Simulation summary

Crystal & Symmetry & System & Method & Remark & Ionization potential (IP) [eV] & measured \\
\hline
NaLiC2 & Imm2 & (100) surface, 4.1 Å film & GGA-PBEsol & - & 4.68 & - \\
ZrS$_2$ & P2$_1$/c, no. 14 & (0 0 1) surface, thickness t = 9.3 Å & HSE06@PBE & - & 5.86 & ZrS2 (P-3m1): ionisation energy 6.9 eV (single crystal, (001) face, photoemission threshold) \\
Mg$_2$CdZnO$_4$ & P4mm, no. 99 & (1 1 0) surface, thickness t = 11.0 Å & GGA-PBE & - & 4.49 & - \\
CrPS$_4$ & C2/m, no. 12 & 2D slab, 1-layer & rev-vdW-DF2 & - & 5.86 & - \\
Si2CGe & P3m1 & (11-20) surface, 6.9 Å film & r²SCAN & - & 4.81 & - \\
In$_2$Ga$_3$As$_4$Sb & R3m, no. 160 & (11$\bar{2}$0) surface, thickness t = 8.4 Å & LDA & - & 4.96 & - \\
InTe & R3m, no. 160 & 2D slab, 2L & PBE0@PBE & - & 5.55 & - \\
SiO$_2$ & Cc, no. 9 & (0 1 0) surface, thickness t = 8.8 Å & GGA-PBE & - & 6.59 & SiO2 (amorphous): ionisation energy 9.4 eV \\
InSc$_2$N$_3$ & P$\bar{3}$m1, no. 164 & (10$\bar{1}$0) surface, thickness t = 8.4 Å & LDA & - & 4.12 & - \\
MoSeTe & P6$_3$mc, no. 186 & 2D slab, 3L & vdW-DF-C09 & doubtful & 3.56 & - \\
Sb2SSeTe & R3m & sheet, 2-layer slab & r2SCAN+D4 & doubtful & 5.24 & - \\
NaLiV$_2$O$_6$ & C2/c, no. 15 & (0 0 1) surface, thickness t = 8.0 Å & GGA-PBEsol & - & 7.45 & - \\
LiAgF2 & I-42d & (110) surface, 5.5 Å film & HSE06@PBE & - & 7.66 & - \\
GaSb & - & (1 1 0) surface, thickness t = 4.3 Å & LDA & - & 4.89 & ionisation energy 4.91 eV ((110) face) \\
CdZn$_3$S$_2$Se$_2$ & P3m1, no. 156 & (11$\bar{2}$0) surface, thickness t = 8.0 Å & revPBE & - & 5.82 & - \\
InGaPAs & P3m1, no. 156 & (11$\bar{2}$0) surface, thickness t = 6.2 Å & GGA-PBE & - & 5.38 & - \\
LaY$_3$O$_6$ & P3m1, no. 156 & (11$\bar{2}$0) surface, thickness t = 7.4 Å & GGA-PBEsol & - & 4.28 & - \\
In4AlAs2Sb3 & Cm & (010) surface, 8.9 Å film & PBE+D3(BJ) & - & 4.63 & - \\
body-centered tetragonal C & - & (1 0 1) surface, H-terminated 10.8 Å slab & GGA-PBE & - & 2.95 & - \\
YTaO$_4$ & P2$_1$/c, no. 14 & (0 1 0) surface, thickness t = 7.4 Å & RPBE & - & 7.29 & - \\
ilmenite-type MgSnO3 & R-3 & (11-20) surface, 5.3 Å film & GGA-PBEsol & - & 6.88 & - \\
tiemannite (HgSe) & - & (1 1 0) surface, thickness t = 15.5 Å & GGA-PBE & - & 5.29 & HgSe (F-43m): ionisation energy 5.8 eV (photoelectric threshold) \\
KHgSb & P63/mmc & (11-20) surface, 4.8 Å film & GGA-PBEsol & - & 3.54 & - \\
MgTaNbO$_6$ & P$\bar{4}$2$_1$m, no. 113 & (0 0 1) surface, thickness t = 9.2 Å & GGA-PBEsol & - & 7.63 & - \\
ferroelectric NaNO$_2$ & - & (0 1 0) surface, thickness t = 5.4 Å & GGA-PBEsol & - & 6.36 & - \\
Ag$_2$AlGaAs$_2$I$_2$ & C2, no. 5 & (1 0 0) surface, thickness t = 9.2 Å & HSE06@PBE & - & 5.25 & - \\
In2AlAs3 & I-4m2 & (100) surface, 6.3 Å film & r²SCAN & - & 5.22 & - \\
Si3GeSn2 & Imm2 & (100) surface, 8.3 Å film, hydrogen-capped & HSE & - & 4.84 & - \\
2H-WS2 & P63/mmc & sheet, 2 layers & HSE06@PBE & - & 5.54 & WS2 (R3m): ionisation energy 5.74 eV (film, 1 layer) \\
Al2Ga4Se3S3 & - & sheet & HSEsol & doubtful & 6.58 & - \\
FeOCl & Pmmn, no. 59 & 2D slab, 2L & LDA+U & doubtful & 7.02 & - \\
SiCO4 & C2221 & (110) surface, 13.3 Å film & HSE06@PBE & - & 10.06 & - \\